formula; space group; measured; method; atomic volume [A^3/atom]
calcium ferrite-type NaTi2O4; -; volume 10.51 Å³/atom (diffraction); r²SCAN; 10
Mn6AlSi; No. 12; -; r²SCAN; 13
NaSbI4; No. 12; -; r²SCAN+rVV10; 39
pyroxene CaCoGe2O6; -; -; r²SCAN+U; 12
In2SnO4; No. 40; -; r²SCAN; 18
CrThN2; No. 123; -; r²SCAN; 13
RhBi2; P21/c; volume 24.14 Å³/atom (diffraction); r²SCAN+rVV10; 24
Ca2CdZnS4; I-42m; -; r²SCAN; 26
LiThAu; No. 129; -; r²SCAN; 23
Li2ZnGeO4; No. 31; -; r²SCANh; 11
pyrochlore Dy2V2O7; -; -; r²SCAN; 11
CdWN2; P63/mmc; -; r²SCAN; 11
Cu2C6N5H4Br; No. 9; volume 11.77 Å³/atom (293 K, diffraction); r²SCAN+rVV10; 11
HfGeO4; I41/amd; HfGeO4 (I41/a): volume 10.34 Å³/atom (diffraction); r²SCAN+rVV10; 12
MgCdZn2S4; No. 82; -; r²SCAN; 22
monoclinic Ga2S3; No. 9; volume 21.34 Å³/atom (294 K, diffraction); r²SCAN; 22
Mg2PtO4; No. 95; -; r²SCAN+rVV10; 11
Ga2SiTe; No. 122; -; r²SCANh; 26
Ca3Au2Bi2; Cmmm; -; PBEsol; 26
Sc5Co4Ag; No. 123; -; r²SCAN; 16
Ho2Mo2C3; No. 12; volume 14.50 Å³/atom (diffraction); r²SCAN; 15
ErNiGa4; No. 63; -; r²SCAN; 17
InRuO4; No. 13; -; r²SCAN; 12
AgAsS; Pca21; -; r²SCAN+D4; 20
Sr3N2; Ia-3; -; r²SCAN+rVV10; 23
Co7Ni2; No. 162; -; r²SCAN; 11
PdGeTe4; P2/m; -; rev-vdW-DF2; 26
YAuS2; No. 194; -; r²SCAN; 27
CdGaON; No. 29; -; r²SCAN; 13
ErMn6Ge6; No. 191; -; r²SCAN; 14
LiLaCl4; I41/a; -; r²SCAN+rVV10; 24
TbCuOS; No. 129; -; r²SCAN; 15